Simulation summary

## InTiO3 [R3c]
DFT-PBE results
remark: doubtful: the cell and its end members may not have kept one structure
mixing energy relative to In2O3 and Ti2O3 in the R-3c structure: 89.43 meV/atom

## WTaS4, V_W^0 center in a sheet, 36-atom cell
DFT (LDA) results
vertical distance between the top and bottom atoms: 3.401 Å
average outward displacement of the defect's nearest neighbors: 0.016 Å
max. displacement of host atoms: 0.220 Å

## Ir2GeSi [Pmm2]
DFT-r2SCAN results
V/N: 14.2 A^3/atom

## magnesium metagermanate [C2/m]
SevenNet-0 (machine-learned potential) results
V/N: 11.3 A^3/atom
experiment: MgGeO3 (C2/c): volume 10.88 Å³/atom (293 K, diffraction)